Calculations on Ba₅LaTh₂₅P₃₂ (space group P2/m, #10) with r2SCAN yield a V/N of 27.4 Å³ per atom. Calculations on MgCdSe₂ (space group I-42d, #122) with r²SCAN+rVV10 yield a V/N of 27.2 Å³ per atom. With r²SCAN+rVV10, we obtain for GaGeSb (space group P-3m1, #164) a V/N of 26.6 Å³ per atom. With r2SCAN, we obtain for KHf8C2N8 (space group P2/m) a V/N of 14.0 Å³ per atom. With r2SCAN, we obtain for RbK₂In₃O₆ (space group P-3m1, #164) a V/N of 14.8 Å³ per atom. With r²SCAN+U, we obtain for BaNi₃O₇ (space group R-3, #148) a V/N of 13.0 Å³ per atom. With r2SCAN, we obtain for Ta₂Ir₂GeSi (space group P-4m2, #115) a V/N of 17.6 Å³ per atom. Calculations on Ba₄Bi₆O₁₉ (space group I23, #197) with r2SCAN yield a V/N of 16.7 Å³ per atom. Calculations on Cd7ZnTe8 (space group F-43m) with r²SCAN+rVV10 yield a V/N of 33.7 Å³ per atom. With r2SCAN, we obtain for RbY₃(CN₂)₅ (space group P2₁/m, #11) a V/N of 13.7 Å³ per atom. With r2SCAN, we obtain for EuTa7O19 (space group P6322) a V/N of 12.5 Å³ per atom. With r²SCAN+U, we obtain for Mg5FeO6 (space group C2/m) a V/N of 9.5 Å³ per atom. With r²SCAN+rVV10, we obtain for Cs₆Li₆Sc₄₇In₃₇Te₉₆ (space group P-3m1, #164) a V/N of 30.5 Å³ per atom. With r²SCAN+rVV10, we obtain for KBiTeS (space group F-43m) a V/N of 30.9 Å³ per atom. Calculations on Hg₃Cd₈MoTe₈Se₄ (space group Cm, #8) with r²SCAN+rVV10 yield a V/N of 32.3 Å³ per atom. With r2SCAN, we obtain for Zr₃Pb₂C₂ (space group R-3m, #166) a V/N of 19.1 Å³ per atom. With r2SCAN, we obtain for Al₃O₄(OH) (space group C2, #5) (no spin) a V/N of 8.0 Å³ per atom. With r2SCAN, we obtain for Sr3SnO (space group P63/mmc) a V/N of 27.9 Å³ per atom. Experimentally, MgMo2O7 (P21/c) has a volume of 15.68 Å³/atom (diffraction). Calculations on MgMo₂O₇ (magnesium dimolybdate) (space group P2₁/c, #14) with r2SCAN yield a V/N of 15.8 Å³ per atom. With r2SCAN, we obtain for MnTi₇O₁₆ (space group P-1, #2) a V/N of 10.1 Å³ per atom. Calculations on InAlN2 (space group Pna21) with HSE06 yield a V/N of 12.6 Å³ per atom. Experimentally, GeO2 (P42/mnm) has a volume of 9.23 Å³/atom (diffraction). Calculations on GeO₂ (germanium oxide) (space group Pbcn, #60) with r2SCAN yield a V/N of 9.3 Å³ per atom. With r2SCAN, we obtain for Zr₈Co₇Bi₈ (space group F-43m, #216) a V/N of 20.4 Å³ per atom. Calculations on Ba₇Ca₈PbO₁₆ (space group Pm, #6) with r²SCAN0 yield a V/N of 17.4 Å³ per atom.